{"compound": "Al5AgCs2Sb6", "space_group": "P-4m2, tetragonal", "system": "temperature: 300", "method": "Boltzmann equation in PET-MAD, on a structure that the potential relaxed and DFT didn't", "phonon MFP at 50% of cumulative κ_L at 300 K from the Boltzmann transport equation with an MLIP [nm]": 18.4, "a-axis lattice thermal conductivity at 300 K (BTE, machine-learned potential) [W/m-K]": 1.27, "κ_L along b at 300 K (BTE, MLIP) [W/m-K]": 1.27, "c-axis lattice thermal conductivity at 300 K from the Boltzmann transport equation with a machine-learned potential [W/m-K]": 1.38}
{"compound": "Ta2Ti2MgO10", "space_group": "P42/mnm, tetragonal", "method": "HSE06", "calculated direct gap E_g^dir [eV]": 4.02, "calculated band gap including spin-orbit coupling [eV]": 3.88, "mass per unit volume [g cm⁻³]": 6.50, "E_hull (compound itself excluded from the hull) [meV atom⁻¹]": 26}
{"compound": "Pt6YLu", "space_group": "Fm-3m, cubic", "system": "(211) surface plane", "method": "r2SCAN", "surface energy γ [J m-2]": 1.99}
{"compound": "thortveitite-type In2Si2O7", "method": "HSE06", "calculated direct gap E_g^dir [eV]": 4.82, "calculated band gap including spin-orbit coupling [eV]": 4.75, "mass per unit volume [g cm⁻³]": 5.01, "E_hull (compound itself excluded from the hull) [meV atom⁻¹]": -12, "observed": "density 5112 kg/m³"}
{"compound": "Al2Mg3Si3O12", "space_group": "Ia-3d, cubic", "method": "r2SCAN", "shear modulus [GPa]": 94, "elastic modulus [GPa]": 239, "observed": "shear modulus 89.6 GPa (pyrope)"}
{"compound": "Nb2Ti2LaLi3O12", "space_group": "Pn-3, cubic", "system": "(310) surface plane", "method": "r2SCAN", "remark": "perhaps lowered by a distortion", "surface energy γ [J m-2]": 1.30}
{"compound": "AlTlF4", "space_group": "P4/mmm, tetragonal", "method": "rev-vdW-DF2", "volume [Å^3/atom]": 14.3, "observed": "volume 14.23 Å³/atom (diffraction)"}
{"compound": "WTi5O13", "space_group": "P-1, triclinic", "method": "HSE06", "calculated band gap E_g [eV]": 3.63}